Computed values

As measured, bulk BP (F-43m) has a band gap of 2.2 eV (powder, optical spectroscopy). HSE06@PBE predicts that a (110) slab of zinc-blende boron phosphide (11.3 Å slab) has a theoretical Eg of 1.07 eV.
LDA gives NiCo5 in P2/m a magnetic moment of 1.40 μ_B/atom.
rev-vdW-DF2 gives a freestanding sheet of beta-gallium(II) sulfide in P63/mmc (4L) an electron affinity (EA) of 4.21 eV.
As measured, ZnS (zincblende, F-43m) has an electron affinity of 3.9 eV. GGA-PBE predicts that a (10-10) slab of wurtzite zinc sulfide in P63mc (13.3 Å slab) has an electron affinity (EA) of 3.82 eV.
GGA-PBEsol predicts that Rh2SbSe8 in P-1 has a formation energy per atom of -0.28 eV atom⁻¹.
GGA-PBE gives AgLi3Cl4 in Pm-3m a theoretical Eg of 1.72 eV.
PBE+D3(BJ) gives AlGaSiO5 in Pc (remark: doubtful: it includes the strain energy of another functional's geometry) a formation energy per atom of -2.61 eV atom⁻¹.
r²SCAN predicts that a (11-20) slab of cesium oxide in R-3m (6.4 Å slab) (remark: doubtful: it includes the strain energy of another functional's geometry) has a surface energy σ of 0.22 J m-2.
GGA-PBEsol predicts that a (11-20) slab of Co2Fe in P-3m1 (4.9 Å slab) has a nearest-neighbor distance averaged over all atoms of 2.376 Å, a film thickness measured between the outermost atomic centers of 3.726 Å and a minimum interatomic distance of 2.357 Å.
GGA-PBEsol gives the neutral C interstitial (C(i)) in PtBaSi3 in I4mm (25 atoms per supercell, pure elements as reference) a formation energy of 1.65 eV.
GGA-PBE gives a (111) film of Pd (about 9 Å thick, with Pt for the outermost Pd) a work function Φ of 5.68 eV.
GGA-PBEsol predicts that CuCo in P-3m1 has a magnetic moment of 0.80 μ_B/atom.
In the lab, Ag (Fm-3m) shows a mean surface energy of 1.13 J/m². EAM (force field) predicts that a (0001) slab of hcp silver in P63/mmc (19.1 Å slab) has a surface energy σ of 0.62 J m-2.
GGA-PBEsol gives a (100) slab of T′-lanthanum cuprate (6.0 Å slab) (remark: doubtful) a density of states within about 0.2 eV of the Fermi energy of 0.255 states/eV per atom.
GGA-PBEsol predicts that a Bi-on-Sn substitution (Bi(Sn)) in ordered Sn0.125Si0.375Ge0.5 in P3m1 (on 1 of 4 sublattice sites) has a lattice constant a of 4.024 Å, a unit-cell parameter c of 13.25 Å, an average of the 4 shortest interatomic distances from the doping site of 2.677 Å and a relative change in volume per atom of 0.786 %.
HSE gives a Fe-on-Ni substitution (Fe(Ni)) in AlNi2O4 in I41/amd (on 1 of 8 sublattice sites) (remark: not the ground state) a total spin magnetic moment of the cell of 3.968 Bohr magnetons and a maximum local spin moment of 4.054 Bohr magnetons.
r²SCAN gives a freestanding sheet of W3TeSe5 a mean in-plane stiffness (2D Young's modulus) of 117.0 N/m.
MS2 predicts that NbHfO4 in Pc (remark: doubtful: the average over energy may be far from the value at the Fermi level itself, and can even change the other way) has a density of states within about 0.4 eV of the Fermi energy of 0.394 states/eV per atom.
LDA gives NbSeTe in P63mc (remark: doubtful: it includes the strain energy of another functional's geometry) a formation energy per atom of -0.66 eV atom⁻¹.
GGA-PBEsol predicts that a neutral Ba vacancy in Ba2TiSnO6 in Fm-3m (30-atom cell) (remark: doubtful: the moment doesn't fit the electron count, so bands are partly filled on this k-mesh) has a total spin magnetic moment of the cell of 0.947 Bohr magnetons and a maximum local spin moment of 0.075 Bohr magnetons.
TPSS predicts that Fe substituting for Zn (site 2 of 4) in MgZn2O3 in P3m1 (1 in 12) (remark: doubtful: the moment doesn't fit the electron count, so bands are partly filled on this k-mesh) has a total spin magnetic moment of the cell of 4.36 Bohr magnetons and a maximum local spin moment of 3.652 Bohr magnetons.
GGA-PBEsol predicts that a Zn-on-Li substitution (Zn(Li)) (site 1 of 2) in ordered LiGa0.5Al0.5O2 in C2221 (on 1 of 8 sublattice sites) has a lattice constant a of 7.470 Å, a unit-cell edge length b of 7.505 Å, a unit-cell parameter c of 6.335 Å, an average of the 4 shortest interatomic distances from the doping site of 2.025 Å and a relative change in volume per atom of 2.533 %.
RPBE predicts that MgZnSnSiO6 in R3 (remark: doubtful: it includes the strain energy of another functional's geometry) has a Zn2SnSiO6–Mg2SnSiO6 mixing energy (R3 endmembers as reference) of -6.372 meV/atom.
GGA-PBE gives a (110) slab of thortveitite-type indium germanate in C2/m (16.0 Å slab) a surface energy σ of 0.77 J m-2.